S4 Sc5 Se1 [R3̄m, #166]; r2SCAN+rVV10; D_calc: 3.98 g cm⁻³; energy above the convex hull of competing phases: 33 meV/atom; cohesive energy (E_coh): 5.70 eV/atom; DOS(EF): 0.57 per eV per atom
Al1 Nb4 O14 Si1 Sr3 Y1 [P2₁, #4]; r2SCAN; r2SCAN-calculated ε_inf: 5.77
Nb2 O7 Sr3 [I4/mmm, #139]; r2SCAN; bulk modulus B0: 158 GPa
wurtzite boron phosphide [P6₃mc, #186], gap: HSE06, wavelength: 589, thickness: 500; r2SCAN with independent particles and HSE06's gap, at 589 nm; refractive index at 589 nm (for photon energies below the direct gap): 2.95; refractive-index anisotropy Δn at 589 nm (when below the direct energy gap): 0.083
As3 Co2 Fe1 [Pnma, #62]; r2SCAN; site magnetic moment (max.): 1.92 μB; saturation magnetization: 0.08 T; spin polarization ratio at the Fermi energy (absolute value): 42 %; energy by which FM order is favored over the best competing order: -53 meV per magnetic atom
Mg₂As₂O₇ (magnesium pyroarsenate) [P3̄, #147]; r2SCAN; ΔEf: -1.85 eV/atom
Ir2 La1 O6 [P3̄1m, #162]; r2SCAN; ΔEf: -1.66 eV/atom
Ba7 C36 Ga6 [P6̄2m, #189]; r2SCAN; D_calc: 4.02 g cm⁻³; energy above the convex hull of competing phases: -2 meV/atom; cohesive energy (E_coh): 6.42 eV/atom; DOS(EF): 0.26 per eV per atom
Ge3 Hf2 Sc3 [P6₃/mcm, #193]; r2SCAN; bulk modulus B0: 110 GPa
(110)-oriented In1 S4 Sc8 surface [I4/m, #87]; r2SCAN; surface energy σ: 1.08 J/m2
ZnAlSbTe [R3m]; r2SCAN; D_calc: 4.88 g cm⁻³; energy above the convex hull of competing phases: 9 meV/atom; cohesive energy (E_coh): 2.88 eV/atom
In1 N3 Sc4 [P6₃/mmc, #194]; r2SCAN; shear modulus: 105 GPa; Young's modulus E: 253 GPa
LiSr4B3N6 [Im-3m]; HSE06; calculated VBM–CBM gap: 3.22 eV
Ca3Ga [Cmcm]; r2SCAN; D_calc: 2.34 g cm⁻³; energy above the convex hull of competing phases: 27 meV/atom; cohesive energy (E_coh): 2.58 eV/atom; DOS(EF): 0.50 per eV per atom
RuGa3 [P42/mnm]; r2SCAN; net magnetization: 0.00 Bohr magnetons per atom
Al4 B4 O14 Sn1 Sr1 [P1̄, #2]; HSE06; calculated direct band gap: 5.47 eV
CoNi9 [P21], (001) surface; r2SCAN (remark: on the CoNi3 side of (001), O next to Co and Ni, H to Ni); r2SCAN E_act for surface dissociation of H₂O (gas-phase initial state): 0.15 eV; dissociation barrier of adsorbed H₂O (r2SCAN): 0.68 eV; r2SCAN TS energy for H₂O dissociation relative to the gas-phase molecule and clean surface: 0.15 eV
H₈Si₉C₄O₁₅F₆ [P1, #1]; r2SCAN; high-frequency relative permittivity used in polaron modelling: 2.05
Al1 Ir2 Si1 [P4/mmm, #123]; r2SCAN; ΔEf: -0.72 eV/atom
(100)-oriented Al2 Ca1 Li2 N2 O2 surface [P4₂/m, #84]; r2SCAN (remark: may be polar); surface energy σ: 1.95 J/m2
Cu7 Se4 [Cmm2, #35]; r2SCAN; D_calc: 7.03 g cm⁻³; energy above the convex hull of competing phases: 65 meV/atom; cohesive energy (E_coh): 3.51 eV/atom; DOS(EF): 0.69 per eV per atom
Zr3N4 [R-3m]; PBEsol; shear modulus: 75 GPa; Young's modulus E: 200 GPa [measured: Zr3N4 (Pnma): Young's modulus = 171.5 GPa (film, mean of five paired hardness and modulus readings)]
Ag1 Al1 Si1 Te4 [I4̄, #82]; r2SCAN+rVV10; D_calc: 5.26 g cm⁻³; energy above the convex hull of competing phases: -7 meV/atom; cohesive energy (E_coh): 3.38 eV/atom
B2 Ba5 Be1 N6 [P4/mmm, #123]; r2SCAN+rVV10; net magnetization: 0.00 Bohr magnetons per atom